Q: What does r2SCAN+U give for Bi2FeGaO6 (R3)?
A: The volume is 12.4 Å^3/atom.

Q: What does DFT (r2SCAN) give for Fe₂O₆Te (P4₂/mnm)?
A: The volume is 10.8 Å^3/atom.
In the lab, Fe2O6Te (P42/mnm) shows a volume of 10.69 Å³/atom (diffraction).

Q: What does DFT (r2SCAN) give for the (100) facet of NaCl-type AsTh?
A: The E_surf is 0.85 J/m².

Q: What does DFT (r2SCAN) give for Al₂CN₂Ti₅ (R-3m)?
A: The volume is 12.6 Å^3/atom.

Task: estimate the r2SCAN, against HSE06's band edges result for Cr on Ge's site in BeGeAsP (Cc).
Answer: acceptor energy level E_A measured from the top of the valence band 0.93 eV and distance of the deepest charge transition level from the closer band edge 0.45 eV

Task: estimate the DFT (r2SCAN) result for the (001) facet of ordered Cd₀.₅Zn₀.₅GeSb₂ (I-4).
Answer: E_surf 0.58 J/m²

Task: estimate the RPBE result for the (0001) facet of Fe₂Si (P-3m1).
Answer: *COOH adsorption energy ΔE from RPBE -0.77 eV, *HCOO adsorption energy ΔE from RPBE -1.91 eV and DFT-RPBE adsorption energy of COOH relative to that of HCOO 1.141 eV

Q: What does DFT (r2SCAN) give for Sc3CoGa3 (C2/m)?
A: The density is 5.24 g/cm³, the energy above the convex hull of competing phases is 28 meV atom⁻¹, the cohesive energy of the solid is 4.20 eV/atom and the electronic density of states at the Fermi level N(E_F) is 0.50 per eV per atom.